{"formula": "RuCo2PtRh2Al6", "sg": "Pmm2", "xc": "DFT-PBEsol", "average volume per atom [Å^3/atom]": 13}
{"formula": "Hf1 Se6 Zr2", "sg": "P-31c", "xc": "SG4", "harmonic mean of the directional hole effective masses [m₀]": 0.238}
{"formula": "Ge1 Hf3 Si2 Ta3", "sg": "P-62m", "xc": "DFT-r2SCAN", "electronic density of states near the Fermi level (within about 0.2 eV) [states/eV per atom]": 0.460}
{"formula": "Pd2Ga", "sg": "C2/m", "xc": "BEEF-vdW", "formation energy per atom [eV per atom]": -0.6, "lab value": "Pd2Ga (Pnma): formation enthalpy -193 kJ/mol (give or take 0.021, by high-temperature direct synthesis calorimetry)"}
{"formula": "Al1 Co1 Ir1", "sg": "F-43m", "case": "++− spin pattern", "xc": "rVV10", "magnetic moment per atom [Bohr magnetons per atom]": 0.2}
{"formula": "Al1 Mo5 Ti4", "sg": "P4/mmm", "xc": "DFT-PBEsol", "remark": "doubtful", "electronic density of states near the Fermi level (within about 0.2 eV) [states/eV per atom]": 1.203}
{"formula": "C22H14N2", "sg": "P21/c", "case": "at 3 GPa", "xc": "r²SCAN+rVV10", "average volume per atom [Å^3/atom]": 8, "lab value": "C22H14N2 (P21/c) at ambient pressure: volume 9.59 Å³/atom (293 K, diffraction)"}
{"formula": "Al2 Ge2 O7", "sg": "C2/m", "case": "at 9 GPa", "xc": "DFT-HSE06", "effective mass of electrons [m₀]": 0.37}